With hybrid DFT (HSE06), we obtain for Te3O5F2 in #4 a calculated lowest direct bandgap of 4.41 eV and a calculated band gap with SOC of 4.25 eV. With hybrid DFT (HSE06), we obtain for zinc germanium arsenide in #115 a calculated lowest direct bandgap of 0.19 eV, a density of 5.26 g/cc and a decomposition energy (negative if stable) of 30 meV per atom. When ZnGeAs2 (I-42d) is measured, the band gap is 1.15 eV. When ZnGeAs2 (chalcopyrite, I-42d) is measured, the density is 5.32 g/cm³. Calculations on Mg2RuH6 (magnesium ruthenium hydride) in #87 with hybrid DFT (HSE06) yield a calculated lowest direct bandgap of 4.56 eV. Calculations on NaLaSe2 (sodium lanthanum selenide) in #166 with DFT (r2SCAN) yield a calculated lowest direct bandgap of 3.04 eV. With hybrid DFT (HSE06), we obtain for matlockite-type lead fluoroiodide a calculated lowest direct bandgap of 2.63 eV. With hybrid DFT (HSE06), we obtain for Cs2CdI2Cl2 in #139 a calculated lowest direct bandgap of 3.41 eV. With hybrid DFT (HSE06), we obtain for Cs3InP2 (cesium indium phosphide) in #72 a calculated lowest direct bandgap of 1.46 eV. Calculations on Sc2(SeO3)3·3H2O in R3c with DFT (r2SCAN) yield a calculated lowest direct bandgap of 5.10 eV. Calculations on Mg3In2O6 (magnesium indium oxide) in #12 with hybrid DFT (HSE06) yield a calculated lowest direct bandgap of 4.29 eV, a density of 5.32 g/cc and a decomposition energy (negative if stable) of 91 meV per atom. With hybrid DFT (HSE06), we obtain for lithium gallate in #122 a calculated lowest direct bandgap of 5.08 eV, a density of 4.19 g/cc and a decomposition energy (negative if stable) of 18 meV per atom. In experiments on LiGaO2 (Pna21), the band gap is 5.6 eV (powder, optical band gap). In experiments on LiGaO2 (phase not stated), the density is 4187 kg/m³ (single crystal, orthorhombic 2mm). Calculations on MgMoO4·H2O in P-1 with hybrid DFT (HSE06) yield a calculated lowest direct bandgap of 5.81 eV. Calculations on thortveitite-type indium germanate with hybrid DFT (HSE06) yield a calculated lowest direct bandgap of 3.86 eV. Experimentally, it has a band gap of 4.43 eV. Calculations on InGaS2 (indium gallium sulfide) in #140 with hybrid DFT (HSE06) yield a calculated lowest direct bandgap of 0.48 eV. With hybrid DFT (HSE06), we obtain for CuSbTe2 in P63mc a calculated lowest direct bandgap of 0.84 eV, a density of 6.44 g/cc and a decomposition energy (negative if stable) of 20 meV per atom. Calculations on K2HfAs6O12 in #147 with hybrid DFT (HSE06) yield a calculated lowest direct bandgap of 4.61 eV and a calculated band gap with SOC of 4.35 eV. Calculations on LaCd2SbO6 in #146 with PBE0 yield a calculated lowest direct bandgap of 4.04 eV and a density of 7.15 g/cc. With r2SCAN+rVV10, we obtain for Tl2P2S6 in #71 a calculated lowest direct bandgap of 1.93 eV. With hybrid DFT (HSE06), we obtain for intermetallic K3Ba2Bi3 in #121 a calculated lowest direct bandgap of 0.59 eV. With hybrid DFT (HSE06), we obtain for LiBeN (lithium beryllium nitride) in #14 a calculated lowest direct bandgap of 4.43 eV. Calculations on strontium orthogermanate in #70 with hybrid DFT (HSE06) yield a calculated lowest direct bandgap of 5.35 eV. With hybrid DFT (HSE06), we obtain for TiSi3S8 in #81 a calculated lowest direct bandgap of 2.84 eV. Calculations on LiBaCl3 (lithium barium chloride) in #140 with hybrid DFT (HSE06) yield a calculated lowest direct bandgap of 5.78 eV. With hybrid DFT (HSE06), we obtain for Be2(BO3)(ClO2) in #5 a calculated lowest direct bandgap of 5.42 eV. With hybrid DFT (HSE06), we obtain for sulfur diiodide in #102 a calculated lowest direct bandgap of 1.61 eV. Calculations on Li5I2Br3 in #36 with r2SCAN+D4 yield a calculated lowest direct bandgap of 4.94 eV. Calculations on silver hexafluorosilicate in #225 with hybrid DFT (HSE06) yield a calculated lowest direct bandgap of 4.92 eV. With hybrid DFT (HSE06), we obtain for CdAlCl4 (cadmium aluminum chloride) in #2 a calculated lowest direct bandgap of 4.12 eV. With hybrid DFT (HSE06), we obtain for RbNaO (rubidium sodium oxide) in #129 a calculated lowest direct bandgap of 3.93 eV. With hybrid DFT (HSE06), we obtain for HoAg2BiTe4 in Pm (remark: 4f levels left out) a calculated lowest direct bandgap of 1.41 eV. With hybrid DFT (HSE06), we obtain for Na2TaNbO6 (sodium tantalum niobium oxide) in #146 a calculated lowest direct bandgap of 4.27 eV. Calculations on CuAlGeSe4 in #82 with hybrid DFT (HSE06) yield a calculated lowest direct bandgap of 2.13 eV. With hybrid DFT (HSE06), we obtain for Cs2KIrBr6 in Fm-3m a calculated lowest direct bandgap of 3.01 eV and a calculated band gap with SOC of 2.78 eV.